formula & space group & system & theory & remark & result & experiment \\
\hline
CoZrP & F4̄3m, No. 216 & - & HSEsol & - & calculated band gap 1.95 eV & - \\
Cr₂TiMoN₄ & P2/m, No. 10 & in the unit cell of HfTiCr₂N₄ & WC & - & net moment 0.50 μB per atom & - \\
NiCo & P4/nmm, No. 129 & - & DFT (PBEsol) & - & energy of formation 0.00 eV per atom & - \\
La2MnVO6 & P4/mmm & - & DFT (PBE) & - & energy of formation -2.71 eV per atom & - \\
SnW₃S₆Se₂ & Pm, No. 6 & - & GFN1-xTB (tight binding) & - & calculated band gap 0.00 eV & - \\
SiIn & I4̄m2, No. 119 & - & DFT (LDA) & - & energy of formation 0.38 eV per atom & - \\
MoW₂O₉ & P3̄m1, No. 164 & uniaxially strained by +1.6% along [0001] & HSE06@PBE & - & calculated smallest direct gap 2.138 eV & - \\
Pb₈C₇Ge & P3m1, No. 156 & P = 4 GPa & rev-vdW-DF2 & - & change in volume -4.720 % & - \\
NbAs₂ & I4/mmm, No. 139 & - & PBE+D3(BJ) & - & energy of formation -0.48 eV per atom & - \\
ScNbInC & P63mc & - & DFT (r2SCAN) & - & density of states within about 0.2 eV of the Fermi level 0.300 states/eV per atom & - \\
VTa₃O₈ & P2/m, No. 10 & - & CHGNet 0.3.0 (machine-learned potential) & without LO-TO splitting & top optical phonon 731 cm⁻¹ & - \\
B1 AlN & - & (001)-plane biaxial strain: -3% & HSE06@PBE & - & calculated smallest direct gap 7.051 eV & AlN (F-43m): smallest direct gap = 5.93 eV (film, spectroscopic ellipsometry) \\
NaCl & P63/mmc & - & DFT (PBEsol) & - & volume 27.0 Å³ per atom & NaCl (Fm-3m): volume = 22.43 Å³/atom (diffraction) \\
TaWSe4 & P-6m2 & +1.5% biaxial strain in the (0001) plane, other dimensions held & DFT (PBE) & - & density of states within about 0.2 eV of the Fermi level 0.432 states/eV per atom & - \\
CaYAsS & P4/mmm & - & rev-vdW-DF2 & - & bulk modulus 70 GPa & - \\
Ag3In3Pb2 & Pmm2 & at 4 GPa & DFT (PBE) & - & lattice constant a 4.594 Å; lattice constant b 6.181 Å; lattice constant c 6.562 Å; density 9.645 g/cm³; mean distance to the nearest neighbour 2.957 Å; mean distance from the Pb site to its 10 nearest neighbours 3.256 Å & - \\